DFT results

compound, space group, case, theory, remark, result, observed
chalcopyrite CdSnAs₂, -, (110) in-plane biaxial strain of +0.8%, r²SCAN, without LO-TO splitting, top optical phonon 223 cm-1, -
YInO₃, "Cm, monoclinic", -, SevenNet-0+D3(BJ) (machine-learned potential), -, volume 13 Å³/atom, YInO3 (P63cm): volume = 13.86 Å³/atom (diffraction)
Al5P2As2Sb, R3m, -, MACE-MPA-0 (machine-learned potential), -, volume 23 Å³/atom, -
Hf2TiN2, R-3m, +2.25% shear strain between [0001] and [1-100], GGA-PBEsol, -, lowest optical phonon at the zone centre (negative if imaginary) 73.68 cm⁻¹, -
Sr2Cu, I4/mcm, on the lattice of Sr2Au, GGA-PBEsol, -, "resistivity times mean free path, ρλ (along c) 17.77 10⁻¹⁶ Ω m²", -
Pd₅Hg, "Cmmm, orthorhombic", -, PET-OMat-S (machine-learned potential), without LO-TO splitting, top optical phonon 187 cm-1, -
Li₆BiSb, "P4/mmm, tetragonal", superlattice with a 1 + 1 repeat, PET-MAD-S 1.6 (machine-learned potential), -, volume 18 Å³/atom, -
Sc₃In₃Ga₂N₈, "P2/m, monoclinic", (010) in-plane biaxial strain of +1.2%, GGA-PBEsol, -, volume 11 Å³/atom, -